Calculations on trigonal ScZr₂NbFe₈ (P3m1) with r2SCAN+DMFT at 600 K with a fixed double counting yield a magnetic-ion contribution to the states at the poorer edge of the DMFT gap (0 if there is no gap or a wide band sets it) of 0.00 %.
Calculations on tetragonal MnGeO₄ (I4₁md) with HSE06 yield a calculated band gap Eg of 2.46 eV.
Calculations on rhombohedral Sc₃ZrCo₃Pd₄Sn₄ (R3m) with PBEsol yield a bulk modulus B0 of 135 GPa.
With r2SCAN+rVV10, we obtain for CoRhBi3 (Cmmm) a mass per unit volume of 11.03 g cm⁻³, a formation energy ΔEcp relative to the most competing phases of 182 meV/atom, a crystal binding energy relative to isolated atoms of 3.65 eV per atom and an electronic density of states at the Fermi level N(EF) of 0.47 per eV per atom.
With r2SCAN+U, we obtain for orthorhombic RbVO₂ (Ima2) a mass per unit volume of 4.01 g cm⁻³ and a formation energy ΔEcp relative to the most competing phases of 112 meV/atom.
Calculations on monoclinic SrLaAl (P2/m) with r²SCAN yield a net spin moment of 0.00 Bohr magnetons per atom.
Calculations on ScAl3O6 (Pna21) with r²SCAN yield a net spin moment of 0.00 Bohr magnetons per atom.
With r²SCAN, we obtain for hexagonal TaRh₃Si (P6₃/mmc) a mass per unit volume of 11.31 g cm⁻³, a formation energy ΔEcp relative to the most competing phases of 279 meV/atom, a crystal binding energy relative to isolated atoms of 6.28 eV per atom and an electronic density of states at the Fermi level N(EF) of 0.23 per eV per atom.
Calculations on monoclinic CaAuGaO₄ (P2₁/c) with r²SCAN yield a calculated band gap Eg of 1.82 eV.
With r²SCAN, we obtain for monoclinic Cu₂TaAl (C2/m) an E_f of -0.18 eV per atom.
Calculations on TiV4CrGa2 (R3m) with r²SCAN yield a maximum local magnetic moment of 3.00 μ_B and a μ_0M_s of 0.00 T.
Calculations on cubic Ba₄Be₃Si₂₀ (Pm3̄n) with r²SCAN yield a mass per unit volume of 3.49 g cm⁻³, a formation energy ΔEcp relative to the most competing phases of -12 meV/atom, a crystal binding energy relative to isolated atoms of 4.40 eV per atom and an electronic density of states at the Fermi level N(EF) of 0.11 per eV per atom.
Calculations on monoclinic TiGa₂Sn₂ (P2) with r²SCAN yield an E_f of -0.19 eV per atom.
With r²SCAN, we obtain for γ-Li₃PO₄ a modulus of rigidity of 44 GPa and a Young modulus of 111 GPa.
With r2SCAN+rVV10, we obtain for an orthorhombic InGaSnGe₂Te(111) slab (Pmma) a surface energy per unit area of 0.78 J m⁻².
With PBEsol, we obtain for hexagonal Mn₃N (P6̄m2) a mass per unit volume of 8.18 g cm⁻³, a formation energy ΔEcp relative to the most competing phases of 87 meV/atom and an electronic density of states at the Fermi level N(EF) of 0.80 per eV per atom.
Calculations on Cu2SnO5 (Cmcm) with r2SCAN+rVV10 yield a net spin moment of 0.00 Bohr magnetons per atom.
With r²SCAN, we obtain for hexagonal Zr₁₈Nb₅Mo₃Co₂ (P6̄m2) a modulus of rigidity of 34 GPa and a Young modulus of 93 GPa.
With PBEsol+DMFT at 600 K with a fixed double counting, paramagnetic, we obtain for Ti2VGa (Cmcm) (double counting: fixed, bands: pbesol, kelvin: 600) a paramagnetic DMFT band gap of 0.0 eV, a m*/m_DFT from DMFT of 1.52, a Sommerfeld constant per formula unit calculated within DMFT of 16.7 mJ/(mol K²), a largest long-lived local moment along one axis in paramagnetic DMFT of 0.88 μ_B and a largest instantaneous local magnetic moment along one axis from DMFT of 2.07 μ_B.
Calculations on cubic Y₂WMoN₆ (Fm3̄m) with r²SCAN yield a V/N of 12.2 Å³ per atom.
Experimentally, In0.5Ga0.5N (alloy, wurtzite, P63mc) has a band gap of 1.75 eV (film, 295 K, optical absorption). With HSE06, we obtain for orthorhombic ordered In₀.₅Ga₀.₅N (Pna2₁) a calculated band gap Eg of 1.72 eV.
Calculations on Fe2TiS4 (P-3m1) with r²SCAN (remark: the magnetic order is undecided) yield a maximum local magnetic moment of 3.21 μ_B, a μ_0M_s of 0.00 T, a magnitude of the spin polarization at the Fermi level of 0.00 % and a magnetic energy difference ΔE = E_other − EFM (lowest-energy other order) of -323 meV per magnetic atom.
Calculations on monoclinic Cu₂TaO₄ (P2₁) with the learned potential PET-MAD, at its own relaxed structure and not DFT's yield an equilibrium volume predicted by a machine-learned interatomic potential of 11.83 Å³ per atom, a MLIP formation energy (MLIP-relaxed structures) of -1.764 eV per atom and a ML-potential decomposition energy (negative if stable, all structures relaxed with the same potential) of 94 meV/atom.
Calculations on tetragonal Li₃FeN₂ (I4̄2d) with HSE06 yield a calculated Eg^dir of 3.24 eV, a mass per unit volume of 3.19 g cm⁻³ and a formation energy ΔEcp relative to the most competing phases of 9 meV/atom.
Calculations on Co4Rh (I4/m) with r²SCAN yield a mass per unit volume of 9.66 g cm⁻³, a formation energy ΔEcp relative to the most competing phases of 25 meV/atom, a crystal binding energy relative to isolated atoms of 4.86 eV per atom and an electronic density of states at the Fermi level N(EF) of 0.75 per eV per atom.
Calculations on tetragonal Y₄MgIrSi₂ (I4/mcm) with r²SCAN (remark: the magnetic order is undecided) yield a maximum local magnetic moment of 0.10 μ_B, a μ_0M_s of 0.06 T and a magnitude of the spin polarization at the Fermi level of 47 %.
With r²SCAN, we obtain for triclinic KCu₂Cl₄F (P1̄) a calculated Eg^dir of 1.18 eV.
Calculations on monoclinic In₂HfGeTe₆ (P2₁/m) with r²SCAN yield a V/N of 32.5 Å³ per atom.
With r²SCAN, we obtain for rhombohedral Mn₃Ni₂Be₂₀Al₅ (R3m) a maximum local magnetic moment of 2.83 μ_B, a μ_0M_s of 0.00 T, a magnitude of the spin polarization at the Fermi level of 0.00 % and a magnetic energy difference ΔE = E_other − EFM (lowest-energy other order) of -83 meV per magnetic atom.
Calculations on rhombohedral ordered Ba₀.₆Ca₀.₄O (R3̄m) with r²SCAN yield a calculated band gap Eg of 2.78 eV.
Calculations on hexagonal Zr₃Ti₂Mn₃ (P6₃/mmc) with r²SCAN yield an E_f of 0.01 eV per atom.
Calculations on hexagonal Fe₃Ni₁₇Ge₄ (P6̄2m) with r²SCAN yield a net spin moment of 0.64 Bohr magnetons per atom.